Computed values

DFT-PBE gives a Nb_Zr center (site 2 of 2) in ordered Hf₀.₂₅Zr₀.₇₅O₂ (#115) (1 in 12) (remark: doubtful) a largest spin moment on one atom of 0.728 μB.
DFT-PBEsol predicts that a sheet of Na2ReI6 has a largest spin moment on one atom of 2.126 μB.
DFT-r2SCAN gives cesium manganese sulfide (Cs₂Mn₃S₄) (#72) (remark: not the ground state) a largest spin moment on one atom of 4.389 μB.
DFT-PBEsol predicts that the Tl₂VCS (112̄0) surface (#187) (6.9 Å film) has a largest spin moment on one atom of 0.823 μB.
DFT-PBE predicts that the (110) surface of Fe₂Co₃Al intermetallic (#123) (8.1 Å film) has a largest spin moment on one atom of 2.862 μB.
DFT-PBEsol gives a F_O center (next to 2 Ta) in yttrium tantalum oxide (YTaO₄) (#4) (12.5% F) (remark: doubtful) a largest spin moment on one atom of 0.451 μB.
DFT-PBEsol gives MnCoP (P-62m) a largest spin moment on one atom of 2.606 μB.
DFT (LDA) predicts that a free-standing 2D crystal of CrSiTe₃ has a largest spin moment on one atom of 3.538 μB.
In the lab, AgCrS2 (R3m) shows an ordered moment of 2.66 μB (for Cr, 1.5 K, neutron powder diffraction). DFT-PBE predicts that silver chromium sulfide (AgCrS₂) (#160) has a largest spin moment on one atom of 2.810 μB.
DFT-HSE06 gives the (11-20) surface of Cr2SbTe (P-6m2) (6.0 Å film) a largest spin moment on one atom of 3.892 μB.
DFT-HSE06 predicts that a neutral Sbᵢ center in indium gallium aluminum antimonide (InGaAlSb₃) (#44) (30-atom cell) has a largest spin moment on one atom of 0.160 μB.
rev-vdW-DF2 predicts that copper rhenium bromide (Cu₂ReBr₆) (#148) has a largest spin moment on one atom of 2.159 μB.
In the lab, MnS (α, Fm-3m) shows an ordered moment of 5 μB (for Mn, 4.2 K). DFT (LDA) predicts that manganese sulfide (MnS) (#119) has a largest spin moment on one atom of 4.052 μB.
optB88-vdW predicts that a neutral Va_Si center (site 1 of 2) in GeSi₂N₄ (#11) (28-atom cell) has a largest spin moment on one atom of 0.918 μB.
PBE+D2 predicts that NbV2MoO6 (R3) (remark: doubtful) has a largest spin moment on one atom of 1.343 μB.
rev-vdW-DF2 gives a neutral Va_Ti center (site 2 of 2) in Ti₃GeO₈ (#10) (48-atom cell) a largest spin moment on one atom of 0.001 μB.